Computed values

Formula; Symmetry; System; experiment; Method; Remark; Result
CdNa2Se4Sn; I-4; -; -; DFT-r2SCAN; doubtful: it includes the strain energy of another functional's geometry; enthalpy of formation -0.89 eV atom⁻¹
MgTi2B6; P6/mmm; -; -; DFT-HSE06; -; N(E) within ~0.2 eV of E_F 0.157 states/eV per atom
GeSeSnTe; P6_3mc; -; -; DFT (LDA); doubtful: it includes the strain energy of another functional's geometry; enthalpy of formation -0.02 eV atom⁻¹
As2Br2OSe; Pm; -; -; r2SCAN+D3(BJ); -; enthalpy of formation -0.55 eV atom⁻¹
NPRu; P2_1/c; -; -; PET-OMat-S (machine-learned potential); -; "G_Hill 147.1 GPa; isotropic Young's modulus in the Voigt–Reuss–Hill (VRH) scheme 361.9 GPa; highest Γ-point phonon frequency of the simulation cell 730.2 cm-1; total energy with respect to the Pmn21-ordered phase 94.81 meV atom⁻¹; ν (Hill average) 0.230; longitudinal sound velocity v_l (polycrystalline) 7.813 km/s"
alpha-magnesium sesquicarbide; -; P = 6 GPa; -; DFT-r2SCAN; -; "onset energy of strong light absorption (abs. coeff. 10/μm) 3.338 eV; reflectivity R(λ = 589 nm) 20.57 %; real part of the complex refractive index at 589 nm 2.660; 589 nm extinction coefficient 0.000; real part of the complex refractive index at 193 nm 1.173; 193 nm extinction coefficient 0.947"
magnesium sulphide; P4_2/mnm; -; MgS (Fm-3m): volume 17.61 Å³/atom (diffraction); DFT-PBEsol; -; volume per atom 23.5 Å^3/atom
C31H19N3; Cc; -1% biaxial strain parallel to (001); -; HSE06+D3(BJ); -; calculated bandgap 3.17 eV